First-principles data

At the PBEsol level, NiPtGe<sub>2</sub>(1 0 0) surface (Pmn2<sub>1</sub>, orthorhombic) (slab thickness = 7.1 Å) shows an electronic DOS in a window of about ±0.4 eV centered on the Fermi energy of 0.482 states/eV per atom.
At the PBEsol level, TiCs<sub>2</sub>PCl (P-6m2, hexagonal) shows an electronic DOS in a window of about ±0.4 eV centered on the Fermi energy of 0.557 states/eV per atom, a spin polarization around the Fermi energy of 68.52 % and a largest local magnetic moment (spin contribution) of 1.072 μB.
At the PBE+D3(BJ) level, platinum ditelluride (C2/m, monoclinic) shows an electronic DOS in a window of about ±0.4 eV centered on the Fermi energy of 0.384 states/eV per atom, a direction-averaged Drude plasma frequency of 4.947 eV and a mean ρ<sub>0</sub> × λ over crystal directions of 15.70 10⁻¹⁶ Ω m². In experiments on PtTe2 (P-3m1), the plasma energy is 3.43 eV (in the basal plane, at 10 K, from infrared reflectivity, on a single crystal).
At the PBEsol level, FePtNi6 (P4/mmm) shows an electronic DOS in a window of about ±0.4 eV centered on the Fermi energy of 1.227 states/eV per atom, a spin polarization around the Fermi energy of -46.31 % and a largest local magnetic moment (spin contribution) of 2.799 μB.
At the PBE level, HfWN2 (P-6m2) shows an electronic DOS in a window of about ±0.4 eV centered on the Fermi energy of 0.192 states/eV per atom, a Voigt–Reuss–Hill shear modulus of 195.8 GPa, a Young's modulus (Voigt–Reuss–Hill average) of 482.2 GPa, an elastic stiffness constant C<sub>11</sub> of 566.4 GPa, an elastic stiffness constant C<sub>12</sub> of 177.6 GPa and an elastic stiffness constant C<sub>13</sub> of 149.2 GPa.
According to PBE, Au substituting for Ni in NiAl (R-3m) (under +1.6% of biaxial strain in the (0001) plane ({111} on the underlying cubic axes), 1 in 16) has an electronic DOS in a window of about ±0.4 eV centered on the Fermi energy of 0.490 states/eV per atom.
At the LDA level, pyrite-type NiS2 (Pa-3) shows an electronic DOS in a window of about ±0.4 eV centered on the Fermi energy of 0.701 states/eV per atom.
At the r2SCAN+rVV10 level, T2-Mo<sub>5</sub>B<sub>2</sub>Si shows an electronic DOS in a window of about ±0.4 eV centered on the Fermi energy of 0.580 states/eV per atom.